DFT results

* AlFe [No. 221]: GGA-PBE volume 11.9 Å³/atom [experiment: volume 12.32 Å³/atom (diffraction)]
* (100)-oriented OsSbSe surface [No. 14], 11.7 Å film: PET-OMAD-S (machine-learned potential) surface energy 1.22 J/m2
* (11$\bar{2}$0)-oriented CHgOSn surface [No. 160], 10.9 Å film: SevenNet-0 (machine-learned potential) surface energy 0.61 J/m2
* Cd3SSeTe [No. 8], (010) surface, film thickness 4.4 Å: LDA (remark: doubtful: it includes the strain energy of another functional's geometry) surface energy 0.34 J/m2
* ordered Mo$_{0.5}$W$_{0.5}$TeSe [No. 156], arsenic replacing selenium (next to 3 W), 12.5% As: rev-vdW-DF2 lattice constant a 3.432 Å, lattice constant c 13.30 Å, mean distance from the doped site to its 3 nearest neighbours 2.548 Å, change in volume per atom -0.928 %
* AlGaO$_3$ [No. 148]: LDA (remark: doubtful: it includes the strain energy of another functional's geometry) formation energy -2.78 eV/atom
* Al$_3$Ga$_2$InP$_6$ [No. 8]: HSE06@PBE computed band gap 2.24 eV
* CaMnZn2 [P4/nmm], (100) surface, 8.1 Å film: GGA-PBEsol mean distance to the nearest neighbour 2.495 Å, distance between the film's outermost nuclei 6.171 Å, shortest distance between two atoms 2.275 Å
* (100)-oriented bct Sn surface [No. 139], 7.9 Å film: GGA-PBEsol surface energy 0.63 J/m2 [experiment: Sn (I41/amd): mean surface energy 0.68 J/m² (solid at melting point)]
* Co$_3$Nb$_2$Ta [No. 123], zirconium replacing niobium, 1 in 8: r²SCAN substitution energy -0.28 eV
* C$_6$Si$_5$Sn [No. 156], neutral carbon-site vacancy (site 2 of 6), 48-atom cell, from the pure elements: GGA-PBEsol formation energy 3.88 eV
* Mg2TiGeO6 [R3], neutral Mg-on-Ge antisite, 40-atom cell, from the pure elements: GGA-PBEsol (remark: doubtful) formation energy 2.40 eV
* CSi [No. 8], neutral silicon-site vacancy (site 5 of 5), 30-atom cell, Si-rich: GGA-PBE formation energy 1.42 eV
* rutile O$_2$Sn, neutral interstitial hydrogen atom, 24-atom cell, Sn-rich: GGA-PBEsol formation energy 0.44 eV
* ordered SnS$_{0.5}$Te$_{0.5}$ [No. 8]: GGA-PBEsol lattice constant a 7.376 Å, lattice constant b 4.258 Å, lattice constant c 7.307 Å, density 6.101 g/cm³, mean distance to the nearest neighbour 2.940 Å, β of the conventional cell 109.6 °
* AlCu [No. 166]: vdW-DF volume 14.6 Å³/atom [experiment: AlCu (C2/m): volume 14.03 Å³/atom (diffraction)]
* N$_5$Sc$_3$Y$_2$ [No. 12], carbon replacing nitrogen (next to 3 Sc and 3 Y), 1 in 15: GGA-PBEsol (remark: doubtful) net spin moment of the cell 0.103 μB, largest spin moment on one atom 0.023 μB
* orthorhombic LaO$_3$Sc [No. 62]: GGA-PBEsol volume 13.1 Å³/atom [experiment: volume 13.31 Å³/atom (diffraction)]
* (11$\bar{2}$0)-oriented hcp Pt surface, 9.7 Å film: WC (remark: doubtful: it includes the strain energy of another functional's geometry) surface energy 2.03 J/m2 [experiment: Pt (Fm-3m): mean surface energy 2.28 J/m² (at the melting point)]
* GeO$_6$Si$_2$ [No. 21]: SevenNet-0 (machine-learned potential) volume 14.9 Å³/atom
* (001)-oriented trirutile F$_6$Li$_2$Ti surface, 9.1 Å film: r²SCAN electron affinity 3.67 eV
* C$_7$Ta$_5$Zr$_2$ [No. 12], neutral carbon-site vacancy (site 2 of 4), 28-atom cell: GGA-PBE density of states within about 0.4 eV of the Fermi level 0.300 states/eV per atom
* GeSi$_5$ [No. 12], arsenic replacing silicon (site 2 of 5), 1 in 30: PET-OMAD-S (machine-learned potential) substitution energy 0.29 eV
* (110)-oriented half-Heusler NiSnTi surface, 6.2 Å film: GGA-PBE work function 4.21 eV
* HfN$_6$W$_5$ [No. 162], neutral tungsten-site vacancy (site 3 of 3), 36-atom cell, from the pure elements: PET-OMAD-S (machine-learned potential) formation energy -0.50 eV
* Ir3Te4Se4 [P-1], P substituting for Se (3-fold site), 1 in 12: GGA-PBE (remark: doubtful: it includes the strain energy of another functional's geometry) substitution energy 0.14 eV
* ordered Mg$_{0.5}$Zn$_{0.5}$O [No. 156], nitrogen replacing oxygen (site 6 of 6), 1 in 18: GGA-PBEsol (remark: doubtful: the moment doesn't fit the electron count, so bands are partly filled on this k-mesh) net spin moment of the cell 0.751 μB, largest spin moment on one atom 0.231 μB
* Sb, (0001)-cut slab, about 15 Å thick: GGA-PBEsol lattice constant a 4.314 Å, mean distance to the nearest neighbour 2.914 Å, height between the outermost atoms 12.63 Å
* ordered Si$_{0.5}$Ge$_{2.5}$C [No. 111]: GFN1-xTB (tight binding) volume 18.1 Å³/atom
* (010)-oriented ordered NbAs$_{0.5}$P$_{0.5}$ surface [No. 44], 3.4 Å film: LDA electron affinity 4.99 eV
* Ti2Zn, (001) film, about 11 Å thick: GGA-PBEsol lattice constant a 2.964 Å, mean distance to the nearest neighbour 2.702 Å, height between the outermost atoms 8.705 Å
* ordered Hf$_{0.5}$Zr$_{3.5}$C$_3$N [No. 12]: PET-OMat-S (machine-learned potential) shear modulus (Hill average) 162.1 GPa, Young's modulus (Hill average) 391.2 GPa, highest zone-centre vibration of the computed cell 650.5 cm⁻¹, energy of mixing from HfZr7N8 and HfZr7C8 in the C2/m structure -46.21 meV/atom, Poisson's ratio (Hill average) 0.206, longitudinal speed of sound in a polycrystal 7.668 km/s